With MACE-MPA-0 (machine-learned potential), we obtain for MgPdGa (I4mm) a volume of 16.3 Å³ per atom.

With rigid-ion Morse (force field), we obtain for Ca2SiO4 (C2/c) (remark: doubtful: it relaxed to a cell whose proportions differ from the given one's by over 8%) a volume of 13.3 Å³ per atom. As measured, Ca2SiO4 (P21/c) has a volume of 12.36 Å³/atom (diffraction).

With DFT-PBEsol, we obtain for In5Ga3NAs7 (R3, #146) a volume of 22.1 Å³ per atom.

With PET-OMat-S (machine-learned potential), we obtain for InZnVF6 (P312, #149) a volume of 17.2 Å³ per atom.

With DFT-r2SCAN, we obtain for In3Ga4P2As5 (Cm) a volume of 24.3 Å³ per atom.

With DFT-PBEsol, we obtain for Fe6Co2PdPtNi2 (Cm, #8) a volume of 11.6 Å³ per atom.

With PET-OMAD-S (machine-learned potential), we obtain for PdCu2 (I4/mmm, #139) a volume of 12.4 Å³ per atom.

With DFT-r2SCAN, we obtain for scheelite-type praseodymium orthoarsenate a volume of 12.8 Å³ per atom.